We ran DD-r2SCANH with spin-orbit coupling on pyrite-type CdS₂ and found that its calculated band gap is 2.5 eV.

When ZrO₂ (zirconia) (space group No. 29) is calculated with an optimally tuned hybrid (PBE-based, with a spin-orbit correction), the calculated excess of the least direct gap over the band gap, by the optimally tuned hybrid is 0.15 eV.

We ran r2SCAN meta-GGA on face-centered cubic ruthenium and found that its volume is 14 Å³ per atom. Measurements on Ru (P63/mmc) find a volume of 13.55 Å³/atom (diffraction).

When AlYbB₄ (space group No. 55) is calculated with r2SCAN meta-GGA, the net magnetic moment is 0.0 μB per atom.